Calculations on rocksalt zirconium nitride with optB86b-vdW yield an isotropic shear modulus of 154 GPa, an isotropic Young's modulus of 386 GPa, an isotropic Poisson's ratio of 0.254, an elastic constant C11 of 565 GPa, an elastic constant C12 of 110 GPa and an elastic constant C13 of 110 GPa. In the lab, it shows a shear modulus of 160 GPa, a Young's modulus of 510 GPa (fcc), a Poisson's ratio of 0.26, a C11 of 471 GPa (295 K, neutron scattering) and a C12 of 88 GPa (rock salt). With PET-OMAD, harmonic, on a structure that the potential relaxed and DFT didn't, we obtain for indium monotelluride-II (remark: without LO-TO splitting) a highest zone-center phonon of 88 cm-1. With optB88-vdW, we obtain for geversite (platinum diantimonide) a volume of 24 Å³/atom. In experiments on it, the volume is 22.28 Å³/atom (diffraction). With DFT-PBEsol, we obtain for rhombohedral antimony telluride a lattice constant a of 4.269 Å and a lattice constant c of 29.930 Å. In the lab, it shows a = 4.25, c = 30.4 Å (tetradymite type, hexagonal axes). Calculations on ThSi2-type uranium disilicide with vdW-DF3-opt2 yield a lattice constant a of 3.887 Å and a lattice constant c of 14.169 Å. As measured, USi2 (I41/amd) has a = 3.98 Å (X-ray diffraction). Calculations on B32 LiIn with rev-vdW-DF2 yield a volume of 20 Å³/atom. As measured, it has a volume of 19.53 Å³/atom (diffraction). With BLYP, we obtain for triclinic copper tungstate [P-1, #2] a spin moment of Cu of 0.56 μB. In the lab, it shows an ordered moment of 0.67 μB (triclinic cuproscheelite, for Cu). Calculations on hexagonal uranium diboride (UB2) [P6/mmm, #191] with DFT (LDA) yield a magnetic moment of 0.0 μB/atom.